Formula, Symmetry, Case, Theory, Remark, Result, measured
L10 TiGa, -, -, GGA-PBE, -, volume 16 Å³/atom, -
ZrW2TiSi4, "Pmm2, orthorhombic", (100)-plane biaxial strain: -0.5%, DFT-LDA, -, volume 15 Å³/atom, -
HfTi3O8, "C2/m, monoclinic", (100)-plane biaxial strain: +3%, GGA-PBEsol, -, "average in-plane normal stress (+ tensile, − compressive) 9.764 GPa", -
Pb2CGe, P-6m2, -, rev-vdW-DF2, -, ΔHf 1.5 eV/atom, -
YSbTe4, "P-6m2, hexagonal", at a pressure of 1.5 GPa, GGA-PBEsol, -, average DOS within approximately ±0.2 eV of the Fermi level 0.610 states/eV per atom, -
GaBP2, P-4m2, -, r²SCAN+D3(BJ), -, bulk modulus 123 GPa, -
bcc Fe, -, -, r²SCAN, -, magnetization M 2.7 μ_B/atom, saturation moment per atom 2.22 μB (ground state)
Sm10CrZn3, "P6_3/mmc, hexagonal", -, GGA-PBE, -, lattice parameter along the a axis 9.606 Å; c lattice constant 9.874 Å, -
Fe3Co2Ni, "Cmmm, orthorhombic", (001)-plane biaxial strain: +2%, GGA-PBE, -, magnetization M 2.1 μ_B/atom, -
Na2CdPb, "F-43m, cubic", -, r²SCAN, -, density ρ 6.075 g/cm³; ⟨dNN⟩ 3.190 Å; lattice parameter along the a axis 7.366 Å; mean distance between the sodium site and the 8 closest atoms 3.190 Å, a = 7.39 Å (diffraction)
GeSc2SeTe3, "Imm2, orthorhombic", -, GGA-PBEsol, -, density ρ 5.578 g/cm³; ⟨dNN⟩ 2.759 Å; lattice parameter along the a axis 5.708 Å; lattice constant b 5.796 Å; c lattice constant 11.23 Å; mean distance between the scandium site and the 6 closest atoms 2.858 Å, -
TlGaSeTe, "Fmmm, orthorhombic", uniaxial strain ∥ [100]: -0.8%, HSE06@PBE, -, computed minimum direct band gap 0.625 eV, -
TaMoCo6, P-6m2, -, GGA-PBEsol, -, ΔHf -0.2 eV/atom, -
wurtzite AlP, P63mc, -, DFT-LDA, -, computed minimum direct band gap 2.335 eV, AlP (phase not stated): smallest direct gap 3.62 eV (77 K)
In2GaPAs2, "P3m1, trigonal", -, PET-OMat-S (machine-learned potential), -, lowest q = 0 optical phonon frequency ν_opt (minus sign if imaginary) 40.63 cm^-1, -
GaB5N4As2, "Amm2, orthorhombic", -, DFT-LDA, doubtful: it includes the strain energy of another functional's geometry, ΔHf -0.3 eV/atom, -